Calculated properties

Formula; Space group; Case; Method; Calculated VBM–CBM gap [eV]; lab value
B3P2Sb; P-4m2, no. 115; -; r²SCAN+SOC; 0.22; -
Mg4STe3; P3m1, no. 156; -; HSE06; 2.71; -
AgCuZnSnTe4; I-4; -; r²SCAN0; 1.36; -
Al2HfSi; I4/mmm, no. 139; -; HISS+SOC; 0.00; -
Zn2Cd3Se4Te; Cm, no. 8; under 2 GPa pressure; HSE06; 1.62; -
W2V2CN3; Pmm2, no. 25; -; r2SCAN; 0.00; -
ScGaAlN3; P3m1; +1% uniaxial strain along [1-100], other dimensions held; WC; 1.24; -
NbReMo2Se8; Pmm2; +3% biaxial strain in the (010) plane, other dimensions held; HSE06; 0.00; -
CdI2-type SiS2; -; uniaxially strained by +1% along [11-20]; HSE06+D3(BJ); 2.14; -
In2Al2P3As; R3m; -; LDA; 0.80; -
TaMoCN; P-3m1; -; HSE06; 0.00; -
CdCaAsH; P63mc, no. 186; uniaxially strained by +0.5% along [11-20]; HSE06; 1.85; -
AlGaN2; R-3m, no. 166; uniaxially strained by +1.6% along [11-20]; HSE03; 3.21; -
MgZn3S4; Pmm2; -; TM; 2.51; Zn0.75Mg0.25S (alloy, P63mc): band gap 3.95 eV (film, 300 K, optical transmission)
NiK4Sb2S8; P-1, no. 2; cell parameters taken from K4NiP2S8; evGW@r²SCAN; 3.54; -
K2SiCl6; Fm-3m, no. 225; -; r2SCAN; 3.56; -
In2ScN3; P-3m1, no. 164; -1.5% (0001) biaxial strain; r2SCAN; 1.68; -
AlNa3AsP; C2/m, no. 12; -; r2SCAN; 1.73; -
KAgCdS2; P2/c; -; HSE06; 2.85; KAgCdS2 (alloy, P-3m1): band gap 1.92 eV (diffuse reflectance)
AlScCdSe3Te; P1, no. 1; -; M06; 2.94; -
Al5C3N; P63mc; +1% biaxial strain in the (0001) plane; HSE06; 1.75; unstrained Al5C3N (alloy, P63/mmc): band gap 2.2 eV
Al4C2SSe; I-4; -; HSE06; 2.30; -
Al2ZnSe4; I-42m, no. 121; -; LDA; 1.91; Al2ZnSe4 (I-4): band gap 3.52 eV (13 K, optical energy gap)
InCu; P6/mmm, no. 191; -; HSE06; 0.00; -